Within PBEsol, trigonal Zn2SrSb2 [P-3m1] (under 6 GPa) is found to have a calculated E_gap of 0.00 eV. When Zn2SrSb2 (P-3m1) at ambient pressure is measured, the band gap is 0.27 eV (polycrystal, thermal gap from the Seebeck maximum).
Ga6NSb5 [Cm] was studied in r2SCAN, where its avg. NN distance at the N site (4 neighbors) equals 2.147 angstrom.
LiTaN2 [R-3m] was studied in PBEsol, where its hole conductivity effective mass (directional harmonic mean) equals 0.349 m₀.
Within r2SCAN, CaPbSn2O6 [Pmm2] (on the lattice of CaPbZr2O6) (remark: doubtful) is found to have a hole conductivity effective mass (directional harmonic mean) of 2.183 m₀.
rhombohedral FePSe3 [R-3] (-1.2% (0001) biaxial strain) was studied in r2SCAN+rVV10 (remark: doubtful), where its calculated E_gap equals 0.25 eV. In the lab, unstrained FePSe3 (rhombohedral, R-3) shows an optical gap of 1.3 eV.
tetragonal PdSe [P4_2/m] (+2% axial strain in the [100] direction) was studied in MACE-MPA-0 (machine-learned potential), where its average volume per atom equals 21.0 Å³ per atom. In experiments on unstrained PdSe (P42/mbc), the volume is 19.50 Å³/atom (153 K, diffraction).
rhombohedral Bi6PbTe10 [R-3m] (-2.25% (0001) biaxial strain) was studied in GFN1-xTB (tight binding), where its average volume per atom equals 30.0 Å³ per atom. Experiment gives unstrained Bi6PbTe10 (R-3m) a volume of 33.75 Å³/atom (diffraction).
orthorhombic Ti2ZrPb3O9 [Pmm2] was studied in vdW-DF (remark: doubtful: it includes the strain energy of another functional's geometry), where its formation energy per atom equals -2.60 eV per atom.
Within vdW-DF-cx, hexagonal BN [P-6m2] (under 2 GPa) is found to have a calculated E_gap of 4.24 eV. Experiment gives BN (P-6m2) at ambient pressure an optical gap of 6.04 eV (deep-UV cryogenic micro-photoluminescence of the exciton).
Within PBEsol, a nanosheet of Sb2S3 (biaxial strain ε∥ = -0.5%) is found to have an ionization energy of 5.77 eV.
Within r2SCAN, tetragonal Al3As2Sb [I-4m2] is found to have a formation energy per atom of -0.48 eV per atom.
hexagonal SrKCO3F [P-6m2] (+1% (0001) biaxial strain) was studied in PBE, where its me* equals 0.61 m₀.